{"formula": "InAuI₂", "sg": "C2/m", "xc": "DFT (PBEsol)", "shear modulus (Hill average) [GPa]": 5.68, "Young's modulus (Hill average) [GPa]": 15.19, "Poisson's ratio (Hill average)": 0.336, "longitudinal speed of sound in a polycrystal [km/s]": 1.923, "transverse speed of sound in a polycrystal [km/s]": 0.956, "elastic Debye temperature [K]": 95.21}
{"formula": "SrScSb", "sg": "I4/mmm", "xc": "DFT (PBEsol)", "remark": "without LO-TO splitting", "highest zone-center phonon [cm⁻¹]": 217}
{"formula": "InGa₂Sb₃", "sg": "I4̄m2", "case": "pressurized to 3 GPa", "xc": "r2SCAN meta-GGA", "remark": "without LO-TO splitting", "highest zone-center phonon [cm⁻¹]": 228}
{"formula": "Sc2YAlN4", "sg": "P4mm", "xc": "r2SCAN meta-GGA", "electron effective mass [electron masses]": 0.27}
{"formula": "SnMo₂CGe₂", "sg": "I4̄m2", "xc": "r2SCAN meta-GGA", "volume [Å³ per atom]": 19.4}
{"formula": "ScAl₂N₃", "sg": "I4̄m2", "case": "pressurized to 2.5 GPa", "xc": "DFT (PBEsol)", "lowest optical phonon at the zone centre (negative if imaginary) [cm⁻¹]": 206.2, "mean lattice thermal conductivity at 300 K [W/(m K)]": 90.84, "lattice thermal conductivity across the c axis at 300 K [W/(m K)]": 113.6, "mean lattice thermal conductivity at 300 K with a single isotope of each element [W/(m K)]": 90.91}
{"formula": "MgCd₄Se₅", "sg": "I4̄", "xc": "vdW-DF3-opt2", "volume [Å³ per atom]": 28.5}
{"formula": "MoW₃O₆", "sg": "R3", "xc": "vdW-DF2", "remark": "doubtful: it includes the strain energy of another functional's geometry", "energy of mixing from Mo2O3 and W2O3 in the R-3c structure [meV/atom]": -8.229}
{"formula": "Ba₂SrNBi", "sg": "P4/mmm", "xc": "DFT-LDA", "formation energy [eV per atom]": -1.14}
{"formula": "wurtzite GaAs", "xc": "DFT (PBEsol)", "lattice constant a [Å]": 3.991, "lattice constant c [Å]": 6.580, "density [g/cm³]": 5.292, "mean distance to the nearest neighbour [Å]": 2.449, "mean distance from As to its 4 nearest neighbours [Å]": 2.452, "lab value": "a = 3.989, c = 6.564 Å (powder); GaAs (zincblende, F-43m): density 5.3 g/cm³ (300 K)"}
{"formula": "Sr6Cu2AuBi3", "sg": "Immm", "xc": "HSE06 hybrid DFT", "formation energy [eV per atom]": -0.68}
{"formula": "Sn₃Si₄C₃", "sg": "R3m", "case": "+3% (0001) biaxial strain", "xc": "r²SCAN+SOC", "remark": "doubtful", "density of states within about 0.2 eV of the Fermi level [states/eV per atom]": 0.088, "energy relative to the unstrained cell [meV/atom]": 17.51}
{"formula": "Ni₃Sb", "sg": "P6₃/mmc", "xc": "HSE12", "density of states within about 0.4 eV of the Fermi level [states/eV per atom]": 0.397, "highest zone-centre vibration of the computed cell [cm⁻¹]": 260.1}
{"formula": "beta-As₂Te₃", "case": "+1.6% (0001) biaxial strain", "xc": "PET-OMAD-S+D3(BJ) (machine-learned potential)", "volume [Å³ per atom]": 25.7, "lab value": "unstrained As2Te3 (C2/m): volume 28.47 Å³/atom (diffraction)"}
{"formula": "CdHg₄SeTe₄", "sg": "R3m", "case": "+1.5% (112̄0) biaxial strain", "xc": "HSE12s", "energy relative to the unstrained cell [meV/atom]": 3.359, "mean in-plane stress, positive in tension [GPa]": 1.074}
{"formula": "NbAsS", "sg": "Immm", "xc": "r2SCAN meta-GGA", "lowest optical phonon at the zone centre (negative if imaginary) [cm⁻¹]": 39.90}